SnPb3STeSe2 in No. 25
functional: PET-OMat-S (machine-learned potential)
highest Γ-point phonon frequency of the simulation cell: 174.8 cm⁻¹
E$_{mix}$ (ref. SnPb$_3$STe$_3$ and SnPb$_3$SSe$_3$, both Pmm2): 9.128 meV/atom

MnPt$_5$ in Cmmm, (010)-plane biaxial strain: -2%
functional: DFT-PBEsol
DOS near E$_F$ (about ±0.2 eV): 1.058 states/eV per atom
spin polarization P close to the Fermi level: 22.46 %
largest on-site spin moment: 3.712 Bohr magnetons
energy relative to the unstrained structure: 13.24 meV/atom
average in-plane stress (tensile positive): -7.386 GPa

LaCo2As2 in Fmmm
functional: WC
net spin moment: 0.3 μ_B/atom
experiment: LaCo2As2 (I4/mmm): saturation moment per atom = 0.2 μB (single crystal, 2 K, magnetization against field)

CsIF$_6$ in R-3m
functional: DFT-r2SCAN
computed band gap: 4.5 eV

Ti$_2$CP in P6$_3$/mmc
functional: DFT-PBEsol
bulk resistivity at room temperature: 36 μΩ cm

LiNbO$_3$ in P-1
functional: DFT-PBEsol
remark: without LO-TO splitting
maximum zone-center phonon frequency (no LO-TO splitting): 770 cm⁻¹
experiment: LiNbO3 (R-3): highest zone-centre phonon = 738 cm⁻¹ (powder, Raman scattering)

BaIn4Ge2Si in P4/mmm, on the lattice of BaMg4Ge2Si
functional: DFT-HSE06
computed band gap: 0.0 eV

HfRhCuSn in F-43m
functional: DFT-r2SCAN
cell volume per atom: 16 Å^3/atom

ordered Si$_{0.75}$Ge$_{0.25}$S$_2$ in P1
functional: rVV10
bulk modulus K: 20 GPa

Ti4RuAg in P4/mmm
functional: r²SCAN+SOC
cell volume per atom: 16 Å^3/atom

InBiO2 in R-3m
functional: DFT (LDA)
cell volume per atom: 16 Å^3/atom

TaCo$_2$Ni in P4/mmm
functional: MACE-MPA-0 (machine-learned potential)
Voigt–Reuss–Hill shear modulus: 132.1 GPa
polycrystalline Young's modulus (Hill): 337.7 GPa
elastic constant C$_{11}$: 395.6 GPa
elastic constant C$_{12}$: 166.8 GPa
elastic constant C$_{13}$: 197.6 GPa
elastic constant C$_{33}$: 367.1 GPa